formula  symmetry  system  experimental value  theory  remark  magnetic moment [μ_B/atom]
Mn2SnPb3  Fmm2  +2.4% biaxial strain in the (001) plane  -  v2-sregTM  -  1.06
Mn4NiAl5  P4/mmm, no. 123  +2% biaxial strain in the (100) plane  unstrained Ni0.2Mn0.8Al (alloy, Pm-3m): saturation moment per atom 0.62 μB (4 K, vibrating sample magnetometry)  r2SCAN meta-GGA  -  1.11
Co2NiPt2  R3m, no. 160  on the lattice of Co2NiAl2  -  DFT (PBEsol)  -  0.91
Sr2MnO3  C2/c, no. 15  +2% biaxial strain in the (001) plane  -  DFT (PBEsol)  not the ground state  0.83
MnBi2O6  P-31m, no. 162  -  -  r2SCAN+SOC  -  0.33
MnCoPtAl  F-43m, no. 216  -0.5% biaxial strain in the (110) plane  -  DFT (PBEsol)  -  1.25
MnFe2Al  P4/mmm, no. 123  on the lattice of MnFe2Ga  unstrained MnFe2Al (L2_1, Fm-3m): saturation moment per atom 0.395 μB  HSE06 hybrid DFT  -  2.39
Cu4MnTe4  I-42m, no. 121  -  -  SCAN  -  0.40
Eu2MgH6  P-3m1, no. 164  -  -  LDA+U  -  1.56
Fe6IrSi  R-3m, no. 166  -  -  r2SCAN+rVV10  -  2.10
NbFeIrNi  Pmmm, no. 47  -  -  DFT (PBEsol)  -  0.39
Cd3Y4Fe2  P2/m, no. 10  on the lattice of Mg3Y4Fe2  -  DFT (PBEsol)  -  0.30